Simulation summary

Ag3Al (Pmm2) | r²SCAN | electron-phonon coupling strength λ: 0.318 | electronic mean free path ℓ at 300 K: 17.67 nm
cubic OsPdBi (#216) | HSE06 | average volume per atom: 19.9 Å³/atom
hexagonal Sc2MoB6 (#191) | LDA | E_f: -0.89 eV atom⁻¹
tetragonal ScTaP (#129) | MS-PBEl | electronic density of states near the Fermi level (within about 0.2 eV): 0.490 states/eV per atom
Be2SSe (P-4m2), +1.6% uniaxial strain along [110], other dimensions held | PBEsol | total energy per atom referenced to zero strain: 1.509 meV per atom | uniaxial normal stress (compression negative): 2.287 GPa
tetragonal RhAg2 (#139) | HSE06 | calculated band gap: 0.00 eV
In2GaAlSe4 (C2), +4.5% biaxial strain in the (001) plane | PBEsol (remark: doubtful: two programs disagree under PBEsol) | average in-plane stress (tensile positive): 1.294 GPa
cubic Pt6Zn2N (#225) | rev-vdW-DF2 | E_f: 0.04 eV atom⁻¹
monoclinic TiMo2NbC2 (#6) | r²SCAN | E_f: -0.48 eV atom⁻¹
tetragonal InGaAlBSb4 (#82) | SCAN | E_f: 0.04 eV atom⁻¹
orthorhombic Ti2BN (#63), +1.5% shear deformation between [100] and [010] | PET-OMat-S (machine-learned potential) | lowest zone-center optical phonon frequency (negative if imaginary): 180.4 cm^-1
orthorhombic V6Mo3ZnW2 (#71) | r2SCAN+SOC | electronic density of states near the Fermi level (within about 0.4 eV): 0.770 states/eV per atom
tetragonal LaOBr (#129) | optB88-vdW | average volume per atom: 21.7 Å³/atom [observed: volume = 21.31 Å³/atom (diffraction)]
rhombohedral Mo2SnN (#160) | LDA+SOC | electronic density of states near the Fermi level (within about 0.2 eV): 0.687 states/eV per atom | Fermi-surface average of vF: 3.256 10⁵ m/s
cubic TaV3Pt4Al4 (#215) | HSE06 | average volume per atom: 17.0 Å³/atom
HfVS2Se2 (C2/m) | HSE06 | electronic density of states near the Fermi level (within about 0.2 eV): 0.192 states/eV per atom | spin polarization around the Fermi energy: 54.97 % | largest atomic spin magnetic moment: 1.561 μ_B
orthorhombic TiTaMo2 (#47) | HSE06 | calculated band gap: 0.00 eV
monoclinic SnBr2 (#12), +0.75% axial strain in the [100] direction | r2SCAN+rVV10 | unit cell dimension a: 13.25 Å | lattice constant b: 4.256 Å | cell length c: 9.984 Å | theoretical density: 4.931 g/cm^3 | average nearest-neighbor distance: 2.887 Å | minimum first-shell distance around Sn: 2.798 Å [observed: unstrained SnBr2 (Pnma): density = 4.923 g/cm³]
rhombohedral Ca2LaTaO6 (#148), biaxially strained by +0.8% in the (0001) plane | HSE06 | calculated minimum vertical band gap: 5.105 eV
orthorhombic MgTiZnGa (#47) | HSE06 | polycrystalline transverse sound velocity: 3.453 km s⁻¹ | Debye characteristic temperature from elastic data: 449.9 K
AlN, biaxially strained by -1.6% in the (11-20) plane | HSE06 | calculated minimum vertical band gap: 5.759 eV [observed: unstrained AlN (adamantine, P63mc): band gap = 6.2 eV (300 K)]
tetragonal PbGe3 (#115) | PBEsol (remark: metallic, and in good metals electrons carry most of the heat; the lattice part leaves out scattering by electrons, so may be too high) | lowest zone-center optical phonon frequency (negative if imaginary): 40.54 cm^-1 | directionally averaged lattice thermal conductivity κL at 300 K: 10.97 W/mK | lattice thermal conductivity κ⊥ (normal to c) at 300 K: 11.61 W/mK | c-axis lattice thermal conductivity at 300 K: 9.684 W/mK | average κL at 300 K (isotopically pure): 11.26 W/mK
triclinic ordered Na0.5Li0.5HSe (#1) | TASK | calculated band gap: 4.74 eV
orthorhombic CuZn2Ga (#25) | PBEsol | E_f: -0.01 eV atom⁻¹